Task: estimate the r2SCAN result for orthorhombic scandium digermanide (ScGe₂) (space group Fddd).
Answer: calculated band-gap energy 0.00 eV
In experiments on ScGe2 (Cmcm), the band gap is 0 eV (a metal, no gap).

Q: What does r2SCAN give for tetragonal bismuth(III) oxide (Bi₂O₃) (space group P4₂/nmc)?
A: The heat of formation is -1.27 eV atom⁻¹.
In the lab, Bi2O3 (P21/c) shows a formation enthalpy of -577 kJ/mol (298 K).